cubic cobalt diselenide was studied in r²SCAN, where its longitudinal speed of sound equals 4.86 km/s, its transverse speed of sound equals 2.81 km/s and its Debye temperature equals 361 K. Experiment gives CoSe2 (Pa-3) a Debye temperature of 345 K (calorimetric, low-temperature specific heat).